Computed values

Crystal & Space group & System & Theory & Atomic volume [A^3/atom] & experiment \\
\hline
Nb$_{2}$CN & Pmm2 & - & PBE & 11.2 & - \\
ordered In$_{0.875}$Ga$_{0.125}$Te$_{0.5}$Se$_{0.5}$ & Pm & [100] axis strained uniaxially by -2% & MACE-MPA-0+D3(BJ) (machine-learned potential) & 31.7 & - \\
SnGe & P3m1 & - & GFN1-xTB (tight binding) & 28.8 & - \\
Ge2Si5 & Imma & - & PBE & 21.3 & - \\
TiO$_{2}$ & Fd$\bar{3}$m & - & LDA & 23.8 & TiO2 (P42/mnm): volume 10.41 Å³/atom (diffraction) \\
Co$_{4}$RuSi$_{10}$ & I4/mmm & (001) plane strained biaxially by +2% & PET-OMat-S (machine-learned potential) & 13.6 & - \\
ordered PbS$_{0.5}$Se$_{0.25}$Te$_{0.25}$ & Pm & (100) plane strained biaxially by +1.5% & r2SCAN+rVV10 & 29.7 & - \\
NiIrSr$_{2}$O$_{6}$ & I4/m & external pressure of 12 GPa & PBE & 11.5 & - \\
ordered Zr$_{0.5}$Ti$_{0.5}$Si$_{2}$ & F222 & - & PBE & 15.5 & - \\
SnHfO$_{4}$ & P2$_{1}$2$_{1}$2 & - & r2SCAN & 12.0 & - \\
GaCo$_{3}$Ho$_{3}$ & Cmcm & - & PBE & 18.5 & - \\
Co$_{3}$Rh$_{2}$Ir & Cm & - & PET-OMat-S (machine-learned potential) & 12.7 & - \\
lithium niobite (NbLiO$_{2}$) & - & (11$\bar{2}$0) plane strained biaxially by -0.5% & PET-OMat-S (machine-learned potential) & 9.8 & unstrained NbLiO2 (P63/mmc): volume 9.66 Å³/atom (diffraction) \\
ordered SnS$_{1.5}$Se$_{0.5}$ & Pm & - & vdW-DF2 & 26.7 & - \\
Ba$_{3}$C & P6$_{3}$/mcm & (0001) plane strained biaxially by +1% & RPBE & 46.3 & - \\
cubic InAs & F$\bar{4}$3m & [111] axis strained uniaxially by +1.5% & r2SCAN+D4 & 28.4 & unstrained InAs (F-43m): volume 27.79 Å³/atom (diffraction) \\
rutile SnO2 & P42/mnm & - & CHGNet 0.3.0 (machine-learned potential) & 12.6 & volume 11.91 Å³/atom (diffraction) \\
InGa2Sb3 & P3m1 & - & PET-MAD-S 1.6+D3(BJ) (machine-learned potential) & 30.4 & - \\
PdFe & R$\bar{3}$m & FM state & PBE & 14.0 & - \\
PbSi$_{2}$Ge$_{3}$ & I$\bar{4}$m2 & - & MACE-MPA-0 (machine-learned potential) & 24.6 & - \\
bismite (Bi$_{2}$O$_{3}$) & - & (010) plane strained biaxially by +1.5% & r2SCAN & 16.9 & unstrained Bi2O3 (P21/c): volume 16.47 Å³/atom (diffraction) \\
Al$_{2}$LuYO$_{6}$ & Pmma & - & PBE & 10.2 & - \\
SbTe$_{4}$ & P4/mcc & (001) plane strained biaxially by +1.6% & PBEsol & 31.3 & - \\
SnMg$_{3}$Ge$_{2}$Si$_{2}$N$_{8}$ & P1 & - & PET-OMat-S (machine-learned potential) & 12.2 & - \\